Computed values

1. Ba₂SrWO₆ (C2/m): r2SCAN+D3(BJ) lowest optical phonon at the zone centre (negative if imaginary) 60.39 cm⁻¹, mean electronic relative permittivity 4.115, long-wavelength refractive index (mean over directions) 2.029
2. ScPdP (F4̄3m): PET-OMat-S (machine-learned potential) volume 18.0 Å³ per atom
3. CdHg2MgTe4 (I-4): r2SCAN meta-GGA lowest optical phonon at the zone centre (negative if imaginary) 23.48 cm⁻¹
4. cubic hafnium pyrovanadate (Pa3̄): HSE06 hybrid DFT calculated smallest direct gap 4.144 eV
5. CoAl₂ (Fm3̄m): DFT (PBEsol) bulk modulus 125 GPa
6. ZrInSe (P4/nmm): r2SCAN meta-GGA resistivity times mean free path, ρλ (along c) 106.0 10⁻¹⁶ Ω m²
7. Hf₃VC₄ (Pmmm): DFT (PBEsol) lowest optical phonon at the zone centre (negative if imaginary) 114.7 cm⁻¹, electron-phonon coupling constant λ 0.943, electrons' mean free path at 300 K 2.946 nm
8. Co₃AgC (Pm3̄m): HSE06 hybrid DFT net magnetic moment 1.19 μB per atom
9. TiNbC (Cm): DFT (PBEsol) formation energy -0.62 eV per atom
10. chalcopyrite zinc germanium arsenide (I4̄2d): PET-OMat-S (machine-learned potential) mean lattice thermal conductivity at 300 K 14.40 W/(m K), lattice thermal conductivity across the c axis at 300 K 14.24 W/(m K), lattice thermal conductivity along the c axis at 300 K 14.72 W/(m K), mean lattice thermal conductivity at 300 K with a single isotope of each element 14.79 W/(m K) [measured: thermal conductivity 0.11 W/(cm K) (300 K), thermal conductivity 0.114 W/(cm K) (chalcopyrite), thermal conductivity 11 W/(m K) (300 K)]
11. Sr₂Au₂AsPO₈ (Amm2): DFT (PBEsol) hole mass (harmonic mean over directions) 1.133 m_e, highest zone-centre vibration of the computed cell 990.6 cm⁻¹
12. Ru2CuAl3 (Amm2): DFT (PBEsol) bulk modulus 177 GPa